First-principles data

compound, space group, system, measured, method, remark, average volume per atom [Å^3/atom]
orthorhombic Ru-Ni compound Ru5Ni3, "Pmm2, No. 25", -2.4% biaxial strain in the (001) plane, -, GGA-PBEsol, -, 12.0
cubic LaFeO3, Pm-3m, -, "LaFeO3 (Pnma): volume 12.10 Å³/atom (50 K, diffraction)", r²SCAN, doubtful, 11.8
orthorhombic MgGeN2, -, -1.5% uniaxial strain along [001], -, GGA-PBEsol, -, 11.7
orthorhombic Si3GeSn2, "Imm2, No. 44", +1.5% biaxial strain in the (001) plane, -, PET-OMAD-S (machine-learned potential), -, 25.2
orthorhombic Pd-Au-Sn compound PdAuSn8, "C222, No. 21", -, -, MACE-MPA-0 (machine-learned potential), -, 25.4
hexagonal Nb-Al compound NbAl5, "P6_322, No. 182", -0.8% uniaxial strain along [0001], -, AM05, -, 15.9
trigonal yttrium lutetium oxide YLuO3, "P-3m1, No. 164", -, -, SevenNet-0 (machine-learned potential), -, 13.3
orthorhombic Fe-Zn-Sn compound FeZnSn8, "C222, No. 21", -, -, GGA-PBE, -, 24.5
tetragonal ScGaP2O8, "P-4, No. 81", -2% biaxial strain in the (001) plane, -, r²SCAN, -, 16.5
face-centered cubic Li, -, -, volume 21.35 Å³/atom (diffraction), PBE+D3(BJ), -, 18.9
monoclinic Zr-Ti-Co-Pt compound Zr2Ti2CoPt, "C2/m, No. 12", +1% biaxial strain in the (100) plane, -, EAM (force field), -, 17.7
hexagonal Co-Ni-Cu compound CoNi4Cu5, "P-6m2, No. 187", at 20 GPa, -, GGA-PBEsol, -, 10.0
trigonal Zn3Se2Te, "P-3m1, No. 164", -, -, GGA-PBEsol, -, 19.8
tetragonal ZrTi2N2O, "I4mm, No. 107", -, -, r²SCAN, -, 10.6
monoclinic Pd2Ni6GeSi7, "Pm, No. 6", -, -, PET-OMat-S (machine-learned potential), -, 13.1
CsHgBr3, I4/mcm, at 0.5 GPa, "CsHgBr3 (P32) at ambient pressure: volume 37.04 Å³/atom (296 K, diffraction)", PBE+D3, doubtful, 35.1
orthorhombic niobium tungsten molybdenum silicide NbWMoSi6, "Imm2, No. 44", at 8 GPa, -, GGA-PBE, -, 13.5
cuprostibite (Cu2Sb), -, -, volume 16.28 Å³/atom (diffraction), SevenNet-0 (machine-learned potential), -, 16.5
trigonal GeSnC, "P3m1, No. 156", -, -, r²SCAN, -, 21.0
HfTi2VO8, Pm, +1.6% uniaxial strain along [100], -, GGA-PBEsol, -, 10.8
hexagonal scandium niobium arsenide ScNbAs2, "P-6m2, No. 187", -, -, LDA, -, 18.2
rhombohedral lanthanum potassium oxide LaKO2, "R-3m, No. 166", at 10 GPa, LaKO2 (R-3m) at ambient pressure: volume 18.49 Å³/atom (diffraction), AM05, -, 19.6
TaW, Cmmm, -, -, PET-OMAD-S (machine-learned potential), -, 16.5
monoclinic cesium rubidium selenide CsRb3Se6, "Cm, No. 8", -, -, GGA-PBEsol, -, 33.1